Crystal & Symmetry & System & Method & Remark & Result & observed \\
\hline
RhGe & - & (100) film, about 9 Å thick, with As for the outermost Ge & WC & - & D(E) averaged from about 0.2 eV below to about 0.2 eV above E_F 0.621 states/eV per atom & - \\
ordered GeS0.5Se0.5 & Pmc2_1 & 2D form, layer count 4 & HSE06@PBE & doubtful & IP 4.9 eV & GeS0.5Se0.5 (alloy, Pnma): ionisation energy = 5.6 eV (XPS) \\
(100) HfSi4C5 surface & I-4 & film thickness 10.6 Å & r²SCANh & doubtful: the step to a band edge, which was taken from another method's bands, may not hold here & theoretical minimum vertical band gap 0.719 eV & - \\
(010) BaSrCuO3 surface & Imm2 & film thickness 4.0 Å & DFT-LDA & - & D(E) averaged from about 0.2 eV below to about 0.2 eV above E_F 0.705 states/eV per atom & - \\
HgZn5Te6 & Cm & (010) surface, 6.5 Å film & r2SCAN meta-GGA & - & specific surface energy 0.3 J/m2 & - \\
Pb3Ge2Si & P3m1 & - & GGA-PBE & - & mean atomic volume 33 Å³/atom & - \\
CaMg4Y & P-6m2 & - & PW91 & - & D(E) averaged from about 0.4 eV below to about 0.4 eV above E_F 0.835 states/eV per atom & - \\
HfTaSn2S8 & P2/m & sheet, 2 layers & rev-vdW-DF2 & - & D(E) averaged from about 0.2 eV below to about 0.2 eV above E_F 0.148 states/eV per atom & - \\
BiSb3Se6 & - & Sn incorporated on the Sb sublattice (Sn_Sb) (site 1 of 3) in a sheet, 1 of 6 replaced & DFT-LDA & doubtful: the moment doesn't fit the electron count, so bands are partly filled on this k-mesh & theoretical HOMO-LUMO energy gap ΔE_HL 0.000 eV & - \\
LuLaTe6 & - & Se incorporated on the Te sublattice (Se_Te) (next to 1 La and 4 Lu) in a sheet, biaxial strain ε_∥ = +2.4%, Se doping level 8.33% & GGA-PBEsol & - & D(E) averaged from about 0.4 eV below to about 0.4 eV above E_F 0.295 states/eV per atom & - \\
w-BN & P63mc & (10-10) surface, 11.1 Å film & HSE06 hybrid DFT & - & IP 7.3 eV & - \\
(10-10) ordered In0.5Ga0.5N surface & R-3m & film thickness 4.6 Å & r2SCAN meta-GGA & doubtful: it includes the strain energy of another functional's geometry & specific surface energy 1.6 J/m2 & - \\
BiSbSeTe2 & R3m & - & PBE+D3(BJ) & - & ΔH_f -0.2 eV atom⁻¹ & - \\
Mg2GeSiN4 & Pc & S substituting for N (site 1 of 4), 1 in 16 & MACE-MPA-0 (machine-learned potential) & - & substitutional energy 1.5 eV & - \\
GeSb2Te4 & R3m & 2D form, layer count 2 & LAK & doubtful & electron affinity (EA) 4.0 eV & - \\
ordered In0.375Ga0.625Se & Cm & - & PBE+D3(BJ) & - & a 19.69 angstrom; b-axis lattice constant 3.868 angstrom; cell length c 13.45 angstrom; crystallographic density D_x 5.224 g cm⁻³; mean nearest-neighbour distance 2.513 angstrom; angle between the a and c axes of the conventional cell 124.7 ° & - \\
(010) TiSi surface & Cmmm & film thickness 10.3 Å & SevenNet-l3i5 (machine-learned potential) & - & specific surface energy 1.2 J/m2 & - \\
Sc2AlN3 & Immm & - & GGA-PBE & - & a 3.084 angstrom; b-axis lattice constant 4.459 angstrom; cell length c 9.228 angstrom; crystallographic density D_x 4.159 g cm⁻³; mean nearest-neighbour distance 2.141 angstrom; shortest nearest-neighbor distance 2.108 angstrom & - \\
ordered Ge1.5Si1.5N4 & P-6 & neutral Si vacancy (V_Si), 28 atoms/cell & GGA-PBE & - & average outward breathing displacement of the defect's nearest neighbours 0.123 angstrom; largest host-atom relaxation distance 0.253 angstrom & - \\
(001) FeB surface & Pnma & film thickness 5.9 Å & GGA-PBE & - & net magnetic moment μ 0.9 Bohr magnetons per atom & - \\
NbBiCl & P3m1 & 2D form, layer count 4 & rev-vdW-DF2 & - & mean nearest-neighbour distance 2.708 angstrom; thickness excluding van der Waals radii 27.18 angstrom; mean interlayer d-spacing 7.687 angstrom & - \\
(010) PdAuIn4Sb4 surface & C222 & film thickness 17.7 Å & MACE-MPA-0 (machine-learned potential) & - & specific surface energy 0.3 J/m2 & - \\
Na2ZnGeO4 & C222_1 & - & PBEsol+D3 & doubtful: it includes the strain energy of another functional's geometry & ΔH_f -1.8 eV atom⁻¹ & - \\
Zr3SnO8 & I-42m & - & GGA-PBE & - & crystallographic density D_x 6.168 g cm⁻³; mean nearest-neighbour distance 2.050 angstrom; a 5.128 angstrom; cell length c 10.66 angstrom; average distance from Sn to its 4 nearest neighbors 1.998 angstrom; average distance from Zr to its 4 nearest neighbors 2.103 angstrom & - \\